Computed values

Compound & Space group & System & Theory & Result & expt. \\
\hline
MgO2Zn & P4mm & +1.5% uniaxial strain along [001] & GW (G0W0 from PBE) & calculated smallest direct gap 4.578 eV & MgO2Zn (alloy, P63mc): band gap 4.5 eV (film) \\
GaAl3N4 & Cm & - & HSE06@PBE & calculated band gap 4.9 eV & Al0.75Ga0.25N (alloy, wurtzite, P63mc): band gap 5.25 eV (film, 300 K, deep-UV photoluminescence) \\